Calculations on a (11-20) film of GaAlAs2 (about 10 Å thick ({110} on the underlying cubic axes), with P for the outermost As) with PBE0@PBE yield a calculated E_g of 2.10 eV.
With PET-MAD-S 1.6 (machine-learned potential), we obtain for AlB2-type VB2 (P6/mmm) a volume of 7.7 Å³/atom. Experimentally, it has a volume of 7.82 Å³/atom (diffraction).
With revPBE, we obtain for CuSn4 (No. 68) a density of electronic states g(E) within roughly 0.2 eV on either side of the Fermi level of 0.425 states/eV per atom.
Calculations on a (001) slab of body-centered cubic Au (11.6 Å film) with DFT (r2SCAN) yield a density of electronic states g(E) within roughly 0.2 eV on either side of the Fermi level of 0.271 states/eV per atom.
Calculations on a substitutional Ga impurity at the Si site (Ga_Si) in TiMoSi (No. 46) (1 in 8) with DFT-PBE yield a density of electronic states g(E) within roughly 0.4 eV on either side of the Fermi level of 0.780 states/eV per atom.
With DFT (r2SCAN), we obtain for a (010) film of Ga (about 12 Å thick, with Hg for the outermost Ga) a calculated E_g of 0.00 eV.
With DFT-PBEsol, we obtain for a substitutional Au impurity at the Pt site (Au_Pt) in NiAs-type PtSn (No. 194) (1 in 16) a density of electronic states g(E) within roughly 0.4 eV on either side of the Fermi level of 0.367 states/eV per atom.
With DFT (r2SCAN), we obtain for a (001) slab of face-centered tetragonal In (11.3 Å film) a density of electronic states g(E) within roughly 0.2 eV on either side of the Fermi level of 0.493 states/eV per atom.